| Crystal | Space group | Case | Method | Remark | Result | lab value |
|---|---|---|---|---|---|---|
| Cr$_2$LaKO$_6$ | #123 | at 2 gigapascals | HSE06 | - | net spin moment 0.40 μ_B/atom | - |
| CrZr4NbN6 | P-3m1 | - | LDA | doubtful: it includes the strain energy of another functional's geometry | ΔE$_f$ -2.02 eV/atom | - |
| Sn$_4$PbS$_5$ | #139 | +1.5% (001) biaxial strain, out-of-plane dimension fixed | PBEsol | - | energy relative to the unstrained structure 5.190 meV/atom; average in-plane normal stress (+ tensile, − compressive) 2.276 GPa | - |
| HfW2NbO8 | P2/m | - | PBEsol | - | ΔE$_f$ -2.39 eV/atom | - |
| Rh$_3$Li | #44 | biaxially strained by -0.8% in the (100) plane | PBE | - | a 2.692 Å; unit cell dimension b 8.583 Å; c-axis lattice parameter 4.643 Å; crystallographic density D$_x$ 9.774 g cm⁻³; average nearest-neighbor distance ⟨d$_{NN}$⟩ 2.589 Å; distance from rhodium to the closest atom in its first coordination shell 2.577 Å | - |
| Cd$_3$SeTe$_2$ | #44 | at 4 gigapascals | Stillinger-Weber (force field) | - | average volume per atom 29.4 Å3/atom | - |
| VLuNaO$_4$ | #107 | - | PBE | - | a 3.729 Å; c-axis lattice parameter 11.56 Å; crystallographic density D$_x$ 6.468 g cm⁻³; average nearest-neighbor distance ⟨d$_{NN}$⟩ 1.974 Å | - |
| LiCuMnO2 | Pnma | - | r2SCAN | - | highest spin magnetic moment among all atomic sites 3.980 μ_B | - |
| Bi$_3$SbSe$_6$ | - | two-dimensional structure | PBEsol | - | CBM depth below vacuum 5.10 eV | - |
| Al2 As1 Bi1 | P-4m2 | - | r2SCAN | - | average electron effective mass 0.07 mₑ | - |
| SnZn$_2$SiO$_6$ | #146 | biaxially strained by -2.4% in the (0001) plane | MACE-MPA-0 (machine-learned potential) | - | energy relative to the unstrained structure 15.34 meV/atom; average in-plane normal stress (+ tensile, − compressive) -9.859 GPa | - |
| Al$_3$NAsSb | #156 | - | PBEsol | - | average volume per atom 19.8 Å3/atom | - |
| Al$_2$SiO$_5$ | #63 | - | PBEsol | - | ΔE relative to Pnma 58.81 meV/atom | - |
| Ge$_3$C | #187 | - | MACE-MPA-0 (machine-learned potential) | - | c$_{44}$ 25.86 GPa | - |
| Mo$_2$Se$_3$Te | #156 | P3m1-type order, 24% pairs of dissimilar atoms | PBE+D3(BJ) | - | a 3.331 Å; c-axis lattice parameter 12.96 Å; crystallographic density D$_x$ 7.416 g cm⁻³; average nearest-neighbor distance ⟨d$_{NN}$⟩ 2.562 Å | - |
| Al$_2$InN$_3$ | #156 | - | PBE | - | crystallographic density D$_x$ 4.721 g cm⁻³; average nearest-neighbor distance ⟨d$_{NN}$⟩ 1.935 Å; a 3.254 Å; c-axis lattice parameter 8.083 Å; average In-site bond length (4 nearest neighbors) 2.123 Å | - |
| beta-Si$_3$N$_4$ | #176 | relaxed from P63 | LDA | - | ΔE$_f$ -1.40 eV/atom | formation enthalpy -828 kJ/mol (powder, 298.15 K, fluorine combustion calorimetry) |
| ZrHfO$_4$ | #115 | [001]–[110] shear strain: +3% | PBEsol | without LO-TO splitting | highest phonon wavenumber at q = 0 (without LO–TO splitting) 657 cm^-1 | - |
| Li2Nb4O11 | C2/m | at 12 GPa | HSE06 | - | theoretical bandgap 3.99 eV | - |
| MoTiN$_2$ | #194 | at 16 gigapascals | PBEsol | - | lowest ω$_{opt}$(Γ) (< 0 if imaginary) 143.5 cm^-1 | - |
| LuZnKH$_6$ | #156 | - | PBE+D4 | doubtful: it includes the strain energy of another functional's geometry | ΔE$_f$ -0.18 eV/atom | - |
| delafossite AlCuO$_2$ | #166 | - | PBEsol+D3 | - | K$_0$ 182 GPa | bulk modulus 200 GPa (high-pressure X-ray diffraction) |
| NiO | #166 | - | rSCAN | - | highest spin magnetic moment among all atomic sites 1.535 μ_B | ordered moment 2 μB (rhombohedral, for Ni, neutron diffraction) |
| Mo$_2$Ti$_2$CN | #119 | at 3 gigapascals | PBEsol | - | DOS within ~0.2 eV of E$_F$ 0.799 states/eV per atom | - |
| Ba2TiSnO6 | P4/mmm | +2.4% uniaxial strain along [001] | PET-MAD-S 1.6 (machine-learned potential) | - | average volume per atom 13.6 Å3/atom | - |
| AlIn$_3$Sc$_2$N$_6$ | #8 | biaxially strained by -2.4% in the (001) plane | MACE-MPA-0 (machine-learned potential) | - | energy relative to the unstrained structure 11.80 meV/atom; average in-plane normal stress (+ tensile, − compressive) -7.165 GPa | - |
| Sc4GaAl2N7 | R3m | - | PET-OMat-S+D3(BJ) (machine-learned potential) | - | lowest ω$_{opt}$(Γ) (< 0 if imaginary) 85.78 cm^-1 | - |
| AlInN$_2$ | #156 | biaxially strained by -0.75% in the (0001) plane | r2SCAN+rVV10 | - | average volume per atom 12.7 Å3/atom | - |
| Sb$_2$STe$_2$ | #160 | biaxially strained by +2.25% in the (0001) plane | PBE+D3(BJ) | - | average volume per atom 29.0 Å3/atom | - |
| Ru$_2$NbTa | #123 | biaxially strained by +0.8% in the (001) plane | PBEsol | - | DOS within ~0.2 eV of E$_F$ 0.891 states/eV per atom; Fermi velocity averaged over the Fermi surface 3.784 10⁵ m/s; average in-plane normal stress (+ tensile, − compressive) 2.393 GPa | - |
| In$_7$P$_6$As | #44 | - | PET-OMat-S (machine-learned potential) | - | isotropic shear modulus μ (Hill approximation) 30.40 GPa; Young's modulus E in the Hill approximation 77.32 GPa | - |
| TlMg$_4$Sb | #166 | - | PBEsol | - | ΔE$_f$ -0.16 eV/atom | - |